Computed values

NiIn6Bi2 in P-62m / r2SCAN+rVV10 / volume per atom: 25.3 Å3/atom
CuCo in P4/nmm / MEAM (force field) / volume per atom: 11.6 Å3/atom
Al₂AgTi in P4mm / PBEsol / volume per atom: 16.1 Å3/atom
Fe2Co3Pt5 in P4/mmm / PBEsol / volume per atom: 13.2 Å3/atom
La2Pd7PtAl6 in Pm / r2SCAN / volume per atom: 17.7 Å3/atom
Bi₂MgO₆ in P4₂/mnm / PET-OMat-S (machine-learned potential) / volume per atom: 13.4 Å3/atom
AlCs₆Sb₃ in P2₁/m / PBEsol / volume per atom: 42.9 Å3/atom [expt.: volume 44.02 Å³/atom (diffraction)]
SiGeO₄ in C222₁ / PET-OMat-S (machine-learned potential) / volume per atom: 15.3 Å3/atom